Calculated properties

PBEsol predicts that cubic Sc₂AgSn (space group Fm3̄m) (remark: without LO-TO splitting) has a highest-frequency Γ mode without LO–TO splitting of 212 cm⁻¹.

PBEsol predicts that trigonal Cd₃STe₂ (space group P3m1) (remark: without LO-TO splitting) has a highest-frequency Γ mode without LO–TO splitting of 262 cm⁻¹.

MACE-MPA-0 (machine-learned potential) predicts that Y2Cu2Te (space group P-6m2) has a stiffness matrix element C44 of 25.93 GPa, a Poisson's ratio from the Hill-averaged bulk and shear moduli of 0.325, a polycrystalline longitudinal sound velocity of 3.963 km s⁻¹, a transverse sound velocity vt of the polycrystalline aggregate of 2.017 km s⁻¹ and a Debye temperature from elastic wave velocities of 234.7 K.

PBEsol predicts that Co3SiAl2 (space group P4/mmm) has a volume of 11.0 A^3/atom.

evGW0@PBEsol gives trigonal ordered Mg₀.₁₂₅Cd₀.₈₇₅Te (space group P3m1) a theoretical Eg of 1.46 eV.

As measured, unstrained SnSb2Te4 (rhombohedral septuple-layer, R-3m) has a highest zone-centre phonon of 162.4 cm⁻¹ (single crystal, 300 K, Raman). BEEF-vdW predicts that rhombohedral SnSb₂Te₄ (space group R3̄m) ((0001) in-plane biaxial strain of +1.2%) (remark: without LO-TO splitting) has a highest-frequency Γ mode without LO–TO splitting of 152 cm⁻¹.

r2SCAN predicts that tetragonal Mg₂Y₃Ag (space group P4/mmm) has a density of electronic states g(E) within roughly 0.2 eV on either side of the Fermi level of 0.894 states/eV per atom, a direction-averaged Drude plasma frequency of 3.318 eV, a Drude plasma frequency for light polarized in the basal plane of 3.340 eV, a ħω_p,c of 3.274 eV, a product of resistivity and electron mean free path, averaged over directions of 15.84 10⁻¹⁶ Ω m² and a resistivity–mean free path product in the basal plane of 15.58 10⁻¹⁶ Ω m².

optB88-vdW gives orthorhombic TiB (space group Pnma) a density of electronic states g(E) within roughly 0.2 eV on either side of the Fermi level of 0.511 states/eV per atom.